Y₂TiIrSi₂ in P4̄m2, no. 115, lattice fixed to that of Y₂TiCoSi₂ by revTPSS => DOS within ~0.2 eV of E_F 1.111 states/eV per atom
Ga4AlInN6 in Cmmm, -1.6% uniaxial strain along [001] by DFT-HSE06 => first-shell Ga bond distance (max.) 2.173 Å, average Poisson strain 0.539 %
PtMoO₄ in Pnc2, no. 30 by DFT-PBEsol => atomic volume 11 Å³ per atom
NiWO4 in P2/c, at 6 GPa by DFT-r2SCAN => atomic volume 10 Å³ per atom; vs measured: NiWO4 (P2/c) at ambient pressure: volume 10.65 Å³/atom (diffraction)
Fe₄Co₃Pt₂ in Imm2, no. 44 by PET-OMat-S (machine-learned potential) => bulk modulus K 141 GPa
ordered Mg₀.₅Zn₀.₅In in R3̄m, no. 166 by PET-MAD-S 1.6 (machine-learned potential) => atomic volume 22 Å³ per atom
Na₂TlScCl₆ in P4/mmm, no. 123 by DFT-PBEsol => atomic volume 32 Å³ per atom
C4H6O2S2 in P-1, at 6 GPa by r2SCAN+rVV10 => atomic volume 8 Å³ per atom; vs measured: C4H6O2S2 (P-1) at ambient pressure: volume 10.92 Å³/atom (153 K, diffraction)